Calculated properties

- rhombohedral HfTbON (R3m), (0001) surface plane: r²SCAN r2SCAN-calculated energy of nondissociative adsorption of N₂ -2.43 eV
- rhombohedral Ca₃Se₂Cl₂ (R3̄m): an estimate of Ce³⁺'s light (r²SCAN+U ΔSCF and a learned potential's force constants, scaled to measurement) predicted energy of the 5d–4f luminescence of Ce³⁺ 2.60 eV
- rock-salt ZrN (Fm-3m), (100) surface: the study of adsorption in HSE06 (starting from r²SCAN's structures) HSE06 adsorption energy of CO -0.885 eV
- InGaS3 (P61): G0W0@r²SCAN (with r²SCAN's spin-orbit coupling added) calculated min. direct gap (G0W0, incl. SOC) 3.53 eV, calculated ΔEg (direct minus fundamental, SOC-corrected G0W0) 0.03 eV